r2SCAN run on Zr-Cu-Ga compound ZrCuGa (P6₃/mmc, no. 194) finished: cell volume per atom = 16.5 Å³/atom
r2SCAN run on Zr-Bi compound Zr₅Bi (R32, no. 155) finished: calculated E_g = 0.00 eV
vdW-DF-cx run on Sb₄Te₃Se₃ (Cm, no. 8) finished: theoretical density = 6.30 g/cm³, energy above the lowest-energy combination of other phases = -1 meV per atom
r2SCAN run on Tc-Al compound TcAl (P4/mmm, no. 123) finished: theoretical density = 7.39 g/cm³, energy above the lowest-energy combination of other phases = 206 meV per atom, DOS at the Fermi level = 0.86 per eV per atom
r2SCAN run on Hf₂TiN₂ (hafnium titanium nitride) (C2/m, no. 12), (101)-oriented surface finished: specific surface energy = 2.02 J/m^2
r²SCAN+rVV10 run on RbCaCl₃ (rubidium calcium chloride) (R-3c, no. 167) finished: net spin moment = 0.00 Bohr magnetons per atom
r2SCAN run on Ti2AlB2 (Cmmm) finished: net spin moment = 0.00 Bohr magnetons per atom
HSE06 run on Cs₂TlAgF₆ (cesium thallium silver fluoride) (Fm-3m, no. 225) finished: calculated E_g = 2.28 eV
r²SCAN+rVV10 run on Pt3Pb2Se2 (R-3m), no spin finished: ΔH_f = -0.33 eV per atom
r2SCAN run on Ca2Au17 (R-3m), (10-10) surface finished: WF = 4.72 eV
r2SCAN run on Mg₂Si₅N₈(11-1) slab (Cc, no. 9) (remark: may be polar) finished: specific surface energy = 2.40 J/m^2
r2SCAN run on LiScO₂ (lithium scandium oxide) (I4₁/amd, no. 141), (101)-oriented surface finished: specific surface energy = 1.05 J/m^2
DD-r²SCANH with spin-orbit coupling run on Sr9Cu2Zn4O14 (C2/m) finished: calculated E_g = 4.58 eV
r2SCAN run on Sc-Zr-Co compound Sc₅ZrCo₄ (P4/mmm, no. 123) finished: ΔH_f = -0.23 eV per atom
r2SCAN run on Sc4SbTe3 (I4/mmm) finished: theoretical density = 5.56 g/cm³, energy above the lowest-energy combination of other phases = 52 meV per atom, E_coh = 4.44 eV per atom, DOS at the Fermi level = 0.58 per eV per atom
r2SCAN run on Zr-Ir compound ZrIr (Cmcm, no. 63) finished: net spin moment = 0.00 Bohr magnetons per atom
r2SCAN run on Mg-Pd compound Mg₄Pd₃ (R-3, no. 148) finished: modulus of rigidity (G) = 33 GPa, Young's modulus (Y) = 87 GPa
r2SCAN run on NaCaBr3 (R-3) finished: cell volume per atom = 31.3 Å³/atom
HSE06 run on Ruddlesden-Popper SrLa₂Al₂O₇ finished: net spin moment = 0.00 Bohr magnetons per atom
r2SCAN run on Mg-Fe-Pt compound MgFePt₆ (Fm-3m, no. 225) finished: ΔH_f = -0.47 eV per atom
r2SCAN run on Ho₃Ga₅O₁₂ garnet finished: theoretical density = 7.51 g/cm³, energy above the lowest-energy combination of other phases = -45 meV per atom
r²SCANh run on Ba3Fe2O6 (I4/mmm) finished: cell volume per atom = 15.5 Å³/atom
r2SCAN run on TaMoCo6 (P-6m2), (20-21) surface finished: specific surface energy = 2.74 J/m^2
r2SCAN run on K₂S₂O₆ (P321, no. 150) finished: cell volume per atom = 17.4 Å³/atom; vs experiment: volume 17.40 Å³/atom (diffraction)
r2SCAN run on YScSi (yttrium scandium silicide) (I4/mmm, no. 139) finished: theoretical density = 3.91 g/cm³, energy above the lowest-energy combination of other phases = -26 meV per atom, E_coh = 5.01 eV per atom, DOS at the Fermi level = 0.54 per eV per atom
r2SCAN run on LaPt₂GaSi (lanthanum platinum gallium silicide) (P4/nmm, no. 129), (101)-oriented surface finished: specific surface energy = 1.30 J/m^2
r2SCAN run on MgAl₁₀O₁₆ (magnesium aluminum oxide) (R3m, no. 160), (10-14)-oriented surface (remark: may be polar) finished: specific surface energy = 1.87 J/m^2
r2SCAN run on Ca2NdFeO6 (Pc) (remark: 4f moments left out) finished: largest atom-resolved magnetic moment = 2.41 μB, magnetization = 0.00 T, energy of the lowest non-ferromagnetic order relative to the ferromagnetic state = -4 meV per magnetic atom
r2SCAN run on Ti-Nb-Zn compound Ti₂NbZn (F-43m, no. 216), (100)-oriented surface finished: specific surface energy = 1.83 J/m^2
r2SCAN run on Ti4MoN4 (I4/m) finished: ΔH_f = -1.63 eV per atom
PBEsol+DMFT at 600 K with a fixed double counting run on MnGaSi (manganese gallium silicide) (I4/mmm, no. 139) finished: magnetic-ion character at the poorer band edge in DMFT, set to 0 if gapless or if a wide band determines the gap = 0.00 %, DMFT lasting moment m averaged over the Mn sites = 0.30 μB
r2SCAN run on Mg-Zn-Sn compound Mg₂Zn₃Sn₆ (Cmcm, no. 63), (151)-oriented surface (remark: perhaps lowered by a distortion) finished: specific surface energy = 0.36 J/m^2